Computed values

When Ag substituting for Rh (site 1 of 2) in La8Rh5Co (I-4) (1 in 10) is calculated with optB88-vdW (remark: doubtful: it includes the strain energy of another functional's geometry), the substitution energy is 0.93 eV. When a neutral H interstitial in Al2 In1 N3 (Imm2, orthorhombic) (relative to the pure elements, supercell of 54 atoms) is calculated with MACE-MPA-0+D3(BJ) (machine-learned potential), the formation energy is 0.50 eV. When neutral Ir on the Rh site in Ir1 Rh1 (Pmmn, orthorhombic) (supercell size: 32 atoms) is calculated with r2SCAN, the mean outward shift of the defect site's first shell of neighbours is -0.003 Å and the largest shift of a host atom is 0.009 Å. When Zr-site Hf in Pt2 Se6 Zr1 (P-3m1, trigonal) (1 in every 4 substituted) is calculated with r2SCAN+D3(BJ), the substitution energy is 0.05 eV. When Ag7 Al6 Au1 (Amm2, orthorhombic) is calculated with PBEsol, the formation energy is -0.13 eV per atom. We ran MACE-MPA-0 (machine-learned potential) on ordered Mg0.75Cd0.25S0.75Se0.25 (Pmmm, orthorhombic) and found that its bulk modulus is 71 GPa. We ran r2SCAN on Mo-site Na in alpha-MoB2 (P6/mmm, hexagonal) (1 in every 18 substituted) and found that its substitution energy is 0.40 eV. We ran r2SCAN on the Ir1 Nb8 (110) surface (I4/mmm, tetragonal) (t_film = 6.8 Å) and found that its density of states within about 0.2 eV of the Fermi level is 1.002 states/eV per atom. We ran PBEsol on ordered Sc2In0.5Ga0.5N (P-6m2, hexagonal) and found that its density of states within about 0.2 eV of the Fermi level is 0.524 states/eV per atom, its shear modulus (Hill average) is 76.50 GPa, its Young's modulus (Hill average) is 187.1 GPa, its elastic constant C11 is 223.4 GPa, its elastic constant C12 is 64.51 GPa and its elastic constant C13 is 54.36 GPa. When a two-dimensional crystal of S4 Se2 Sn3 (C2/m, monoclinic) (1L) is calculated with LDA, the ionization potential is 6.26 eV. We ran vdW-DF-cx on Sb-site Ge (5-fold site) in Ca2 In1 Rh4 Sb3 (C222, orthorhombic) (1 in every 9 substituted) and found that its density of states within about 0.4 eV of the Fermi level is 0.583 states/eV per atom. When Bi2 Ge1 Te4 (C2/m, monoclinic) is calculated with rev-vdW-DF2, the volume is 32.6 Å³ per atom. As measured, Bi2 Ge1 Te4 (R-3m) has a volume of 29.61 Å³/atom (diffraction). When the As2 Hf1 Ni1 (100) surface (P4/nmm, tetragonal) (t_film = 5.7 Å) is calculated with r2SCAN, the calculated band gap is 0.00 eV. When Ta-site Sc in orthorhombic LaTaO4 (1 in every 4 substituted) is calculated with DD-RSH-CAM, the calculated gap between filled and empty levels is 3.687 eV, the net spin moment of the cell is 2 μB and the largest spin moment on one atom is 0.872 μB. When the Cu1 Mg4 Zn1 (100) surface (I422, tetragonal) (t_film = 16.4 Å) is calculated with r2SCAN, the surface energy is 1.05 J/m². We ran HSE06 on neutral N on the C site (site 1 of 2) in C4 N1 Zr5 (Immm, orthorhombic) (supercell size: 30 atoms) and found that its density of states within about 0.4 eV of the Fermi level is 0.138 states/eV per atom. When Ge4 Ta3 Zr2 (P21/c, monoclinic) is calculated with HSE06, the density of states within about 0.4 eV of the Fermi level is 0.299 states/eV per atom. When NbW3Mo (Fmm2) is calculated with OFR2, the calculated band gap is 0.00 eV. When a two-dimensional crystal of Al1 In1 Se3 (R3m, rhombohedral) (2 layers thick) is calculated with rVV10, the cleavage energy is 0.43 J/m². We ran HSE06 on Se substituting for I (site 1 of 2) in Na2GaI3 (C2/m) (1 in 15) and found that its lattice constant a is 7.905 Å, its lattice constant b is 13.79 Å, its lattice constant c is 4.596 Å, its mean distance from the doped site to its 6 nearest neighbours is 2.931 Å and its change in volume per atom is -3.359 %. We ran HSE06+D3(BJ) on Nb2 Ni1 S4 Se2 (C2/m, monoclinic) and found that its density of states within about 0.2 eV of the Fermi level is 0.142 states/eV per atom. When As1 Sc3 Te1 (P21/m, monoclinic) is calculated with TM (remark: doubtful: it includes the strain energy of another functional's geometry), the formation energy is -1.09 eV per atom. When Au2 In1 Sr1 (P63/mmc, hexagonal) is calculated with MACE-MPA-0 (machine-learned potential), the elastic constant C44 is 25.32 GPa, the Poisson's ratio (Hill average) is 0.317, the longitudinal speed of sound in a polycrystal is 2.668 km/s, the transverse speed of sound in a polycrystal is 1.380 km/s and the elastic Debye temperature is 156.6 K. We ran r2SCAN+SOC on Ca1 Cu1 Sb1 (P63/mmc, hexagonal) and found that its formation energy is -0.79 eV per atom. When Ti-site Gd in tetragonal SrTiO3 (I4/mcm, tetragonal) (1 in every 8 substituted) is calculated with PBEsol, the net spin moment of the cell is 6.004 μB and the largest spin moment on one atom is 6.491 μB. When Co8MnAl3Ga4 (Pm-3m) is calculated with r2SCAN, the calculated band gap is 0.00 eV. When cubic RbMnCl3 is calculated with TASK, the calculated widest gap near the Fermi level is 4.965 eV and the calculated gap between filled and empty levels is 4.965 eV. When a neutral P vacancy in La3 P1 Se2 (Immm, orthorhombic) (supercell size: 30 atoms) is calculated with r2SCAN, the mean outward shift of the defect site's first shell of neighbours is 0.108 Å and the largest shift of a host atom is 0.131 Å. We ran HSE03 on a two-dimensional crystal of ordered WS1.5Se0.5 (Pc, monoclinic) (2 layers thick) (remark: doubtful) and found that its ionization potential is 5.11 eV. We ran SevenNet-l3i5 (machine-learned potential) on Al2 Ga2 In1 Ir1 Nd1 (P-4m2, tetragonal) and found that its volume is 19.9 Å³ per atom. When the (100) surface of Ti2Pd3 (Cmcm) (21.1 Å film) is calculated with HSE06, the calculated band gap is 0.00 eV. We ran r2SCAN on the (100) surface of LaRhNP (P4/nmm) (7.8 Å film) and found that its mean distance to the nearest neighbour is 2.034 Å, its distance between the film's outermost nuclei is 6.055 Å and its shortest distance between two atoms is 1.688 Å.